Computed values

1. GeSi₅N₈ [I4̄]: GFN1-xTB (tight binding) average electron effective mass 1.12 m_0
2. W3MoS8 [Imm2], -1.6% biaxial strain in the (010) plane: LDA calculated energy band gap 0.83 eV [experiment: Mo0.25W0.75S2 (alloy, P63/mmc): band gap = 2.27 eV (1 layer, 300 K, scanning tunnelling spectroscopy)]
3. monoclinic H₂CdO₂, uniaxial strain ε = +2% along [100]: PBEsol (remark: doubtful) maximum first-shell bond length around oxygen 1.016 angstrom
4. ZrTiC₂ [P4/mmm]: PBE enthalpy of formation -0.83 eV per atom